[PBE] TiCu [#62], (100) surface, 7.8 Å thick layer: workfunction = 3.6 eV
[LDA] tetragonal titanium dihydride, (101) surface, 12.6 Å thick layer: density of states within about 0.2 eV of the Fermi energy = 0.520 states/eV per atom
[r2SCAN] wilkmanite (trinickel tetraselenide) [#12], substitutional S impurity at the Se site (5-fold site), dopant: S, 12.5%: density of states within about 0.4 eV of the Fermi energy = 0.611 states/eV per atom
[PBEsol] Ba3Sr [Fm-3m], neutral Sr-on-Ba antisite (next to 8 Ba), 32-atom cell: average outward displacement of the defect's nearest neighbors = -0.014 Å, largest displacement of a host atom = 0.014 Å
[PBEsol] BiSbSeTe₂, substitutional Cd impurity at the Bi site in a sheet, 1 in every 4 substituted: cell parameter a = 4.194 Å, lattice constant b = 7.263 Å, thickness between the outermost atoms = 7.063 Å, average of the 6 shortest interatomic distances from the doping site = 2.944 Å, areal strain based on area per atom = -0.881 %
[PW91] wurtzite AlN [P63mc], (10-10) surface, 13.5 Å film: VBM depth below vacuum = 5.7 eV; vs observed: AlN (P63mc): ionisation energy = 9.5 eV (air-exposed epitaxial film, unchanged after sputter and anneal, synchrotron ARUPS)
[revPBE] metallic lead (Pb), thin (0001)-oriented layer, approx. thickness 12 Å, In instead of the outermost Pb (remark: doubtful): density of states within about 0.2 eV of the Fermi energy = 0.654 states/eV per atom
[HSE06@PBE] MgZn₂O₃ [#71], (001) surface, 18.0 Å thick layer: theoretical minimum direct band gap = 2.632 eV; vs observed: MgZn2O3 (alloy, P63mc): band gap = 3.99 eV (film, optical transmission)
[PBEsol] BaSrSbVO₆ [#216], substitutional La impurity at the Sr site, 1 in every 4 substituted (remark: doubtful): density of states within about 0.4 eV of the Fermi energy = 0.382 states/eV per atom, spin polarisation of the electronic states near the Fermi level = 94.52 %
[HSE06@PBE] Ga₂AlNP₂, thin (010)-oriented layer, film thickness ~7 Å, plane indexed on the ordered lattice, As replacing the outermost P atoms: electron affinity = 3.4 eV
[PET-OMat-S (machine-learned potential)] Al₆As₅P [#157]: bulk modulus K = 67 GPa
[PBE+D3(BJ)] Bi2Sb4Se2Te7 [Cm]: V/N = 31 Å³ per atom